First-principles data

- hexagonal titanium monoxide (P$\bar{6}$2m): DFT-LDA (remark: doubtful: it includes the strain energy of another functional's geometry) formation energy -3.00 eV per atom [experiment: TiO (cubic, Fm-3m): formation enthalpy = -519.7 kJ/mol (298 K)]
- triclinic PdPtSe$_2$S$_2$ (P$\bar{1}$): DFT (PBEsol) formation energy -0.29 eV per atom
- WS2 (Pmn21): PBE+D3(BJ) formation energy -0.76 eV per atom [experiment: WS2 (P63/mmc): formation enthalpy = -259.41 kJ/mol, or -0.89619 eV/atom (298 K)]
- MnP-type chromium phosphide (Pnma): SevenNet-l3i5 (machine-learned potential) formation energy -0.61 eV per atom [experiment: formation enthalpy = -124 kJ/mol (give or take 0.044, at 298 K, by chemical transport)]
- C54 TiSi2 (Fddd): DFT (PBEsol) formation energy -0.67 eV per atom [experiment: formation enthalpy = -171 kJ/mol (solute-solvent drop calorimetry)]
- TiBiFe2O6 (R3): r2SCAN meta-GGA (remark: not the ground state; doubtful: it includes the strain energy of another functional's geometry) formation energy -1.95 eV per atom
- rhombohedral InAlBi$_2$ (R$\bar{3}$m): rev-vdW-DF2 (remark: doubtful: it includes the strain energy of another functional's geometry) formation energy 0.11 eV per atom
- Mg$_3$CdI$_8$, ultrathin sheet: DFT (PBE) formation energy -1.07 eV per atom
- orthorhombic indium monosulfide (Pnnm): DFT (PBEsol) formation energy -0.53 eV per atom [experiment: formation enthalpy = -133.9 kJ/mol (298 K)]
- Fe2STe (P21/m): WC (remark: doubtful: it includes the strain energy of another functional's geometry) formation energy -0.21 eV per atom
- monoclinic WMoTe$_4$ (Cm), ultrathin sheet, 1L nanosheet: DFT-LDA (remark: doubtful: it includes the strain energy of another functional's geometry) formation energy -0.13 eV per atom
- tetragonal HfTiN$_2$ (P4/mmm): DFT (PBEsol) (remark: doubtful: it includes the strain energy of another functional's geometry) formation energy -1.93 eV per atom